Crystal  Symmetry  Theory  Result  experimental value
barite-type barium chromate(VI)  -  revPBE+D3  cell parameter a 9.085 Å; b lattice parameter 5.650 Å; cell parameter along the c axis 7.385 Å  a = 9.117, b = 5.526, c = 7.335 Å (powder X-ray diffraction at ambient conditions, on the paper's own axes)
tetragonal Na3PS4  P-421c  rVV10  cell parameter a 6.936 Å; cell parameter along the c axis 7.073 Å  a = 6.959, c = 7.083 Å (300 K, diffraction)
C15 NdPt2  -  RPBE  cell parameter a 7.861 Å  a = 7.694 Å (C15 Cu2Mg type)
orthorhombic cesium copper iodide Cs3Cu2I5  Pnma, no. 62  PBE0  cell parameter a 10.382 Å; b lattice parameter 11.776 Å; cell parameter along the c axis 14.729 Å  a = 10.174, b = 11.653, c = 14.362 Å (diffraction, on the paper's own axes)